First-principles data

Crystal	Space group	System	expt.	Method	Remark	Result
AlCuWTi	#216	-	-	LDA+SOC	-	electronic DOS in a window of about ±0.2 eV centered on the Fermi energy 0.834 states/eV per atom; Fermi-surface average of v_F 1.997 10⁵ m/s
RuNi	P4/mmm	-	-	PBEsol	-	V/N 11.9 Å³ per atom
B1 LaTe	-	-1.5% biaxial strain in the (111) plane	-	MACE-MPA-0 (machine-learned potential)	-	lowest ω_opt(Γ) (< 0 if imaginary) 134.4 cm^-1
diamond-cubic Ge	#227	-	volume 22.63 Å³/atom (diffraction)	PBE	-	V/N 23.9 Å³ per atom
ordered LiI0.5Cl0.5	#123	-	-	SCAN	doubtful: it includes the strain energy of another functional's geometry	mixing enthalpy with respect to Fm-3m LiCl and Fm-3m LiI 84.73 meV atom⁻¹
B4Sb3P	#215	-	-	LDA	-	CBM effective mass 0.31 m0
MoSiC2	P-4m2	-	-	r2SCAN	-	formation enthalpy 0.37 eV/atom
CuAgI2	#140	-	-	PET-OMat-S (machine-learned potential)	-	V/N 27.3 Å³ per atom
AlRuWTi	#216	-	-	AM05	-	V/N 14.7 Å³ per atom
Ti2In	I4/mmm	-	-	PET-OMAD-S (machine-learned potential)	-	V/N 18.1 Å³ per atom
cubic BaCl2	Fm-3m	-	-	PBEsol	-	highest Γ-point phonon frequency of the simulation cell 190.2 cm^-1; Voigt-Reuss-Hill Poisson ratio ν_VRH 0.327; polycrystalline longitudinal elastic wave velocity v_l 3.735 km s⁻¹; speed of sound (shear waves, polycrystal) 1.892 km s⁻¹; elastic Debye temperature θ_D 200.2 K
famatinite Cu3SbS4	#121	-	volume 19.49 Å³/atom (diffraction)	PBEsol	-	V/N 18.9 Å³ per atom
WC-type VN	-	-	VN (Fm-3m): Poisson's ratio 0.256 (film, VRH average of measured elastic constants)	PBEsol	-	C13 144.6 GPa; C33 955.0 GPa; C44 298.9 GPa; Voigt-Reuss-Hill Poisson ratio ν_VRH 0.192; polycrystalline longitudinal elastic wave velocity v_l 10.69 km s⁻¹; speed of sound (shear waves, polycrystal) 6.599 km s⁻¹
Al2InNAs2	#119	+2% biaxial strain in the (001) plane	-	PBE	-	E(ε) − E(0) 5.995 meV atom⁻¹; average of the two in-plane principal stresses (tension taken as positive) 2.413 GPa
cubic diamond (C)	-	at 8 GPa	C (Fd-3m) at ambient pressure: shear modulus 535.7 GPa (295 K, Voigt-Reuss-Hill average of measured elastic constants); C (cubic, Fd-3m) at ambient pressure: C12 124 GPa (single crystal); C (diamond, Fd-3m) at ambient pressure: Young's modulus 1000 GPa (298 K), C11 1076 GPa (single crystal, 298 K, adiabatic), C44 578 GPa (single crystal, 298 K, adiabatic), Poisson's ratio 0.069 (polycrystal, CVD)	PET-OMAD-S (machine-learned potential)	-	Voigt–Reuss–Hill shear modulus 484.8 GPa; Young's modulus E in the Hill approximation 1074 GPa; C11 1003 GPa; C12 183.0 GPa; C44 542.4 GPa; Voigt-Reuss-Hill Poisson ratio ν_VRH 0.108
tetragonal CaC2	-	+1.5% uniaxial strain along [110]	-	r2SCAN	-	calculated E_g^dir 2.724 eV
Ga3P2As	I-4m2	-	-	LDA	-	V/N 20.4 Å³ per atom
wurtzite CdTe	-	-	CdTe (F-43m): shear modulus 14.2 GPa, Young's modulus 38.4 GPa, longitudinal speed of sound 3.08 km/s; CdTe (zincblende, F-43m): Poisson's ratio 0.41, transverse speed of sound 1.7 km/s (300 K)	PET-OMAD-S (machine-learned potential)	-	Voigt–Reuss–Hill shear modulus 13.04 GPa; Young's modulus E in the Hill approximation 35.33 GPa; energy relative to zinc blende 1.33 meV atom⁻¹; Voigt-Reuss-Hill Poisson ratio ν_VRH 0.354; polycrystalline longitudinal elastic wave velocity v_l 3.153 km s⁻¹; speed of sound (shear waves, polycrystal) 1.498 km s⁻¹
YPtAs	F-43m	on the lattice of YPtSb	-	r2SCAN	-	average distance from each atom to its closest neighbor 2.851 Å; ⟨d⟩ from the As site to its 4 NNs 2.851 Å
ordered AlP0.75As0.25	#160	-	-	PBEsol	-	harmonic average of the effective mass of holes over crystal directions 0.337 m0; Voigt–Reuss–Hill shear modulus 44.13 GPa; Young's modulus E in the Hill approximation 112.5 GPa; C11 150.7 GPa; C12 53.88 GPa
Mg3SrO4	#221	-	-	HSE06@PBE	-	calculated band gap E_g 3.82 eV
Li4Zn4PN3	P-43m	-	-	LDA	-	bulk elastic modulus 115 GPa
ordered PbSe0.5S0.5	#123	-	-	WC	doubtful: it includes the strain energy of another functional's geometry	mixing enthalpy with respect to Fm-3m PbSe and Fm-3m PbS 13.17 meV atom⁻¹
rock salt ZrN	-	at 10 GPa	ZrN (Fm-3m) at ambient pressure: volume 11.99 Å³/atom (diffraction)	optB88-vdW	-	V/N 11.7 Å³ per atom
NbP	#109	at 12 GPa	NbP (I41md) at ambient pressure: bulk modulus 207 GPa (synchrotron XRD in a diamond anvil cell)	PET-OMAD-S (machine-learned potential)	-	bulk elastic modulus 231 GPa
InAlAsSb	P3m1	-	-	PBEsol	-	C44 20.99 GPa; Voigt-Reuss-Hill Poisson ratio ν_VRH 0.291; empirical Vickers hardness estimate 3.979 GPa; polycrystalline longitudinal elastic wave velocity v_l 4.273 km s⁻¹; speed of sound (shear waves, polycrystal) 2.319 km s⁻¹; elastic Debye temperature θ_D 251.7 K
half-Heusler BiNiMg	-	-	-	r2SCAN	-	electronic DOS in a window of about ±0.2 eV centered on the Fermi energy 0.468 states/eV per atom; Fermi-surface average of v_F 7.051 10⁵ m/s
B3 BeTe	-	+2.25% biaxial strain in the (001) plane, other dimensions held	unstrained BeTe (F-43m): band gap 2.8 eV (indirect)	HSE06@PBE	-	calculated band gap E_g 2.51 eV
ScLiS2	#166	at 4 GPa	-	MS2	-	calculated band gap E_g 1.73 eV
nickeline (NiAs)	-	-	volume 14.07 Å³/atom (diffraction)	r2SCAN+rVV10	-	V/N 14.0 Å³ per atom
ε-Ti2N	#136	+1.6% uniaxial strain along [110]	-	PBE	-	electronic DOS in a window of about ±0.2 eV centered on the Fermi energy 0.483 states/eV per atom
alpha-Ti	P63/mmc	-	volume 17.66 Å³/atom (diffraction)	PBE	-	V/N 17.5 Å³ per atom